Computed values

Within r2SCAN+rVV10, Ti3SiC2 MAX phase is found to have a cohesive energy of 6.79 eV per atom.
As measured, NaBH4 (P42/nmc) has a bulk modulus of 22.2 GPa (tetragonal). β-NaBH4 (space group P42/nmc, #137) was studied in PBE0, where its bulk modulus equals 20 GPa.
In experiments on LaGaO3 (Pnma), the bulk modulus is 165 GPa (second-order Birch-Murnaghan fit to published V-P data). orthorhombic perovskite LaGaO3 (structure relaxed at the r²SCAN level) was studied in RPA, where its bulk modulus equals 189 GPa.
Experiment gives FeSe2 (Pnnm) a bulk modulus of 121.6 GPa (marcasite-type orthorhombic, single crystal, 300 K, single-crystal X-ray microdiffraction in diamond anvil cell). orthorhombic FeSe2 was studied in HSE06, where its bulk modulus equals 108 GPa.
Experiment gives CoCO3 (R-3c) a volume of 9.39 Å³/atom (diffraction). Within optB88-vdW, CoCO3 (space group R-3c) is found to have a volume of 9 Å³/atom.
Within HISS, LiBaB9O15 (space group R-3c) (on the r2SCAN structure) is found to have a calculated band gap of 8.3 eV.
Within AM05, NaH3Se2O6 (space group P21/c, #14) is found to have a volume of 13 Å³/atom.
As measured, Pb7Bi4Se13 (C2/m) has a band gap of 0.29 eV (monoclinic). Pb7Bi4Se13 (space group C2/m, #12) (at the r2SCAN+rVV10 geometry) was studied in DD-RSH-CAM, where its calculated least direct gap equals 0.85 eV.
Within PBEsol, BiCdO2Cl (space group P21/m) is found to have a formation energy of -1.2 eV/atom.
Within r2SCAN+D3, filled skutterudite LaOs4Sb12 is found to have a formation energy of -0.3 eV/atom.
Experiment gives Si3N4 (P63/m) a volume of 10.39 Å³/atom (200 K, diffraction). Within HSE06+D3, gamma-Si3N4 (space group Fd-3m, #227) is found to have a volume of 8 Å³/atom.
Within an optimally tuned hybrid with spin-orbit coupling, LiSrAl3N4 (space group P-1, #2) (structure relaxed at the r²SCAN level) is found to have a calculated least direct gap of 4.98 eV.